Simulation summary

Compound, Space group, System, experiment, Method, Result
V2GeC, P63/mmc, -, -, DFT-r2SCAN, "RMS Fermi velocity vF,rms 3.54 10⁵ m/s"
orthorhombic BiLiO₂, #45, -, -, DFT-r2SCAN, elastic shear modulus 11 GPa; elastic modulus 29 GPa
Y8Pt8O27, Pmm2, "temperature: 300, grain: 50", -, DFT-r2SCAN, "maximum directional lattice thermal conductivity at 300 K from the Boltzmann transport equation with r2SCAN 14.68 W/(m·K); isotropic average of the lattice thermal conductivity tensor at 300 K without isotopic disorder (phonon Boltzmann equation, r2SCAN meta-GGA) 13.91 W/(m·K); 4ph scattering rate Γ_4ph normalised by the total rate for heat-carrying modes at 300 K (BTE with r2SCAN force constants) 3.1 %; phonon MFP at 50% of cumulative κL at 300 K from the Boltzmann transport equation with r2SCAN 167.6 nm; r2SCAN phonon thermal conductivity in the a direction at 300 K from Boltzmann transport theory 14.68 W/(m·K); κph(300 K) parallel to b from the Peierls–Boltzmann equation at the r²SCAN level 13.51 W/(m·K)"
orthorhombic HfN₅Sc₄, #71, (105)-oriented surface, -, DFT-r2SCAN, E_surf 1.47 J m⁻²
monoclinic CdSb₃Zn₂, #14, -, -, DFT-r2SCAN, theoretical Eg 0.44 eV
orthorhombic GdNaO₆Ti₂, #36, -, -, DFT-r2SCAN, B0 133 GPa
orthorhombic LiO₃Ta, #52, -, "LiO3Ta (rhombohedral, R3c): formation enthalpy -1416 kJ/mol, or -2.935 eV/atom (powder, 298 K, oxide melt solution calorimetry with thermochemical cycle)", DFT-r2SCAN, heat of formation -2.91 eV per atom
monoclinic Cu₆LuO₂₂Ta₇, #5, temperature: 300, -, DFT-HSE06, "isotropic average of κl at 300 K in the absence of isotopic disorder (HSE06 Boltzmann transport calculation) 1.69 W/(m·K); 4-phonon scattering normalised by total scattering for heat-transporting modes at 300 K (phonon Boltzmann equation, HSE06 hybrid DFT) 13.7 %; MFP below which phonons contribute 50% of κ_lat at 300 K (HSE06, BTE) 15.3 nm"
monoclinic AlAsO₅Si, #15, temperature: 300, -, DFT-HSE06, phonon thermal conductivity along c at 300 K from Boltzmann transport calculations with the HSE06 hybrid functional 3.37 W/(m·K)
PdPtSe2, R-3m, -, -, DFT-HSE06, atomic volume 21.8 Å³/atom
hexagonal GeRh₃Sn₂, #174, -, -, DFT-r2SCAN, elastic shear modulus 63 GPa; elastic modulus 166 GPa
monoclinic AlAs₄GeIn₃Si, #8, "donors: 10, acceptors: 10, bias: 0.3", -, "Kwant, on bands from HSE06 with spin-orbit coupling", tunnelling current at a reverse bias of 0.3 V 6.6 log₁₀ of A/cm²; zero-bias tunneling resistance -6.8 log₁₀ of Ω cm²; peak forward tunneling current density 5.6 log₁₀ of A/cm²
monoclinic Cu₂GeO₈Ti₂, #12, -, -, r2SCAN+U, elastic shear modulus 64 GPa; elastic modulus 168 GPa
Ti2O3, Immm, "gap: own, wavelength: 390, thickness: 30", -, r2SCAN+U, theoretical optical absorption edge minus bandgap 0.52 eV; theoretical Kane energy parameter of the lowest vertical band-to-band transition 0.00 eV; n at 390 nm 2.73; birefringence value (Δn) at λ = 390 nm 0.530
cubic Ni₂TiZn, #225, -, -, "r2SCAN, with independent particles", film extinction coefficient at 365 nm 3.61; optical constant n of the film at a wavelength of 365 nm 2.98
hexagonal GeLiPd, #194, spin-orbit: if heavy, -, anisotropic Eliashberg theory in r2SCAN, r2SCAN superconducting critical temperature from the anisotropic Eliashberg equations with any spin–orbit coupling (SOC) correction applied 4.6 K